Computed values

- manganese bismuth selenide (space group R-3m): r2SCAN+rVV10 (remark: the magnetic order is undecided) largest atomic moment 4.45 μB, magnetisation 0.31 T, lead of parallel spins over the best other order -1 meV per magnetic atom [lab value: Bi2MnSe4 (C2/m): ordered moment 3.45 μB (single crystal, for Mn, 4.2 K, single-crystal neutron diffraction)]
- Al1 Fe1 Ho1 (space group Amm2): DFT (r2SCAN) (remark: 4f moments left out) largest atomic moment 2.80 μB, magnetisation 0.15 T, size of the spin polarisation at Fermi level 9 %, lead of parallel spins over the best other order -10 meV per magnetic atom [lab value: Al1 Fe1 Ho1 (MgZn2 type, P63/mmc): saturation moment per atom 2.7 μB]
- Ca1 Co1 Cr2 Mg28 O32 (space group Fmm2): hybrid DFT (HSE06) (remark: the magnetic order is undecided) largest atomic moment 3.04 μB, magnetisation 0.17 T, lead of parallel spins over the best other order 19 meV per magnetic atom
- Al1 Hf1 Zn1 (space group Imma): DFT (r2SCAN) (remark: the magnetic order is undecided) largest atomic moment 0.21 μB, magnetisation 0.00 T, size of the spin polarisation at Fermi level 0.00 %, lead of parallel spins over the best other order -3 meV per magnetic atom
- Mo15 S19 (space group P6_3/m): DFT (r2SCAN) (remark: the magnetic order is undecided) largest atomic moment 0.07 μB, magnetisation 0.01 T, size of the spin polarisation at Fermi level 17 %, lead of parallel spins over the best other order 1 meV per magnetic atom
- Ni4 Pt5 (space group I4/mmm): DFT (r2SCAN) largest atomic moment 1.02 μB, magnetisation 0.46 T, size of the spin polarisation at Fermi level 40 %, lead of parallel spins over the best other order 7 meV per magnetic atom
- Mn1 Pd72 Si23 (space group P1): DFT (r2SCAN) (remark: the magnetic order is undecided) largest atomic moment 4.04 μB, magnetisation 0.04 T, size of the spin polarisation at Fermi level 3 %
- Ni1 O6 Os2 (space group P321): DFT (r2SCAN) largest atomic moment 1.52 μB, magnetisation 0.09 T, size of the spin polarisation at Fermi level 9 %
- Ag6 Ba8 Sr1 (space group R-3): DFT (r2SCAN) (remark: the magnetic order is undecided) largest atomic moment 0.03 μB, magnetisation 0.02 T, size of the spin polarisation at Fermi level 6 %
- LiTiVO4 (space group Imma): r2SCAN+U+rVV10 largest atomic moment 1.48 μB, magnetisation 0.00 T, lead of parallel spins over the best other order -8 meV per magnetic atom
- FeV2O6 (space group C2/m): r2SCAN+U (remark: the magnetic order is undecided) largest atomic moment 3.37 μB, magnetisation 0.00 T, lead of parallel spins over the best other order -0.4 meV per magnetic atom
- Mg24 Ni3 O32 Sr1 Zn4 (space group I4/mmm): r2SCAN+U (remark: the magnetic order is undecided) largest atomic moment 1.65 μB, magnetisation 0.04 T, lead of parallel spins over the best other order -64 meV per magnetic atom